Benchmark for half-Heusler DyNiSb

Band gap: lab: 0.13 eV (quoted experiment) | calculated: WC 0.00 eV; GGA-PBE 0.00 eV; r2SCAN+U, with Dy³⁺ and U = 5 eV, on the r2SCAN structure 0.20 eV; GGA-PBEsol 0.00 eV; PW91 0.00 eV; DFT-LDA 0.00 eV; HSE03 0.00 eV; PBE+U 0.00 eV; RPBE 0.00 eV; LDA+U 0.00 eV; r²SCAN 0.00 eV; HSE 0.00 eV
Volume: lab: 20.92 Å³/atom (diffraction) | calculated: r²SCAN 21.09 Å³/atom; DFT-LDA 19.78 Å³/atom; r2SCANh 20.8 Å³/atom; GGA-PBEsol 20.5 Å³/atom; PBE0 20.86 Å³/atom; HSE 20.88 Å³/atom; BLYP 22.55 Å³/atom; PBE+U 21.58 Å³/atom; GGA-PBE 21.38 Å³/atom; optB86b-vdW 20.87 Å³/atom; rVV10 21.84 Å³/atom; vdW-DF2 23.23 Å³/atom; r2SCAN+rVV10 20.66 Å³/atom; r2SCAN0 20.66 Å³/atom
Lattice constant a: lab: 6.298 Å (MgAgAs type (half-Heusler)); 6.308 Å (diffraction) | calculated: GGA-PBE 6.354 Å; GGA-PBEsol 6.266 Å; HSE 6.304 Å; DFT-LDA 6.191 Å; PBE0 6.303 Å; B3LYP 6.399 Å; BLYP 6.468 Å; vdW-DF-cx 6.269 Å; BEEF-vdW 6.383 Å; r2SCAN+D4 6.289 Å; AM05 6.253 Å; vdW-DF3-opt2 6.299 Å; rVV10 6.4 Å; r²SCAN 6.308 Å